{"compound": "AlB3N4", "space_group": "P-43m", "method": "MACE-MPA-0 (machine-learned potential)", "cell volume per atom [Å³/atom]": 7.1}
{"compound": "GaPt3", "space_group": "R-3m", "method": "GGA-PBEsol", "cell volume per atom [Å³/atom]": 14.7, "measured": "GaPt3 (P4/mbm): volume = 14.76 Å³/atom (diffraction)"}
{"compound": "Ga2TeSe", "space_group": "P63mc", "method": "PET-OMat-S+D3(BJ) (machine-learned potential)", "cell volume per atom [Å³/atom]": 27.3}
{"compound": "Cd3SSeTe", "space_group": "Cm", "method": "PET-MAD-S 1.6 (machine-learned potential)", "cell volume per atom [Å³/atom]": 29.6}
{"compound": "Bi2Pt2ScLu", "space_group": "R3m", "method": "GGA-PBE", "cell volume per atom [Å³/atom]": 24.1}
{"compound": "ZnBa2S3", "space_group": "Pnma", "method": "PET-MAD-S 1.6+D3(BJ) (machine-learned potential)", "cell volume per atom [Å³/atom]": 26.3, "measured": "volume = 26.74 Å³/atom (diffraction)"}
{"compound": "AlMn2ScC", "space_group": "P4/mmm", "method": "MACE-MPA-0 (machine-learned potential)", "cell volume per atom [Å³/atom]": 13.2}
{"compound": "GaAlN2", "space_group": "Pca21", "method": "GGA-PBE", "cell volume per atom [Å³/atom]": 11.2}
{"compound": "InGaO3", "space_group": "R32", "method": "r²SCAN", "cell volume per atom [Å³/atom]": 11.1, "measured": "InGaO3 (P63/mmc): volume = 11.42 Å³/atom (diffraction)"}
{"compound": "SnSi2Ge3", "space_group": "P3m1", "method": "r²SCAN", "cell volume per atom [Å³/atom]": 23.7}
{"compound": "Al3GaO6", "space_group": "Cm", "method": "MACE-MPA-0 (machine-learned potential)", "cell volume per atom [Å³/atom]": 9.9}
{"compound": "AlCu4", "space_group": "R-3m", "method": "EAM (force field)", "cell volume per atom [Å³/atom]": 12.4}
{"compound": "GaIn2As3", "space_group": "F222", "method": "PET-MAD-S 1.6 (machine-learned potential)", "cell volume per atom [Å³/atom]": 26.5}
{"compound": "Ru2N", "space_group": "R-3m", "method": "PET-OMat-S (machine-learned potential)", "cell volume per atom [Å³/atom]": 11.2}
{"compound": "W2Ti3Si3", "space_group": "P63/mcm", "method": "PET-MAD-S 1.6 (machine-learned potential)", "cell volume per atom [Å³/atom]": 15.1}
{"compound": "Hg2Zn3S5", "space_group": "R3m", "method": "GGA-PBEsol", "cell volume per atom [Å³/atom]": 21.5}